Calculated properties

SnAgY2 (space group #123), substitutional Au on the Ag site, site fraction 1/8 by DFT (PBEsol) => density of states within about 0.4 eV of the Fermi level 0.792 states/eV per atom
BiKSe2 (space group #160) by PBEsol+D3(BJ) => computed band gap 0.94 eV [measured: BiKSe2 (R-3m): band gap = 1.09 eV (powder, diffuse reflectance)]
Hg2CdTe3 (space group #156), substitutional Ga on the Hg site (site 3 of 4), site fraction 1/12 by SevenNet-l3i5 (machine-learned potential) => substitution energy -0.25 eV
Al3CuNi2Y3, film, in (10-10) orientation,, thickness t ≈ 12 Å (ordered-cell indices), Sc substitution at the outermost Y sites by HSE06 hybrid DFT => density of states within about 0.2 eV of the Fermi level 0.622 states/eV per atom
Ta5W5Mo2 (space group C2/m), neutral Ta vacancy (next to 2 Mo, 6 Ta and 6 W), 36-atom cell by DFT (PBEsol) => density of states within about 0.4 eV of the Fermi level 0.636 states/eV per atom
Co2Ni3Cu (space group P-3m1) by DFT (PBEsol) => elastic constant C13 120.0 GPa, elastic constant C33 414.3 GPa, elastic constant C44 85.97 GPa, largest spin moment on one atom 1.677 μB, Poisson's ratio (Hill average) 0.303, longitudinal speed of sound in a polycrystal 6.176 km/s
TaVO4 (space group #13), neutral vacant vanadium site, 24 atoms per supercell by optB88-vdW => net spin moment of the cell 3 μB, largest spin moment on one atom 1.120 μB
Zr2RuZn (space group P4/mmm), (110) surface, 11.5 Å film by HSE06 hybrid DFT => work function 4.14 eV
Ga4GeSb2Te (space group #121), substitutional P on the Sb site, site fraction 1/10 by r²SCAN+rVV10 => substitution energy -0.41 eV
La2Rh3CuGa4 (space group P-4m2) by r²SCAN+SOC => density of states within about 0.4 eV of the Fermi level 0.662 states/eV per atom
CaF2-type CoSi2 by optB86b-vdW => density of states within about 0.4 eV of the Fermi level 0.352 states/eV per atom
V2Ru3Ir3 (space group Pm), neutral Ir vacancy (site 1 of 3), 32-atom cell, from the pure elements by r²SCAN+SOC => defect formation energy 3.03 eV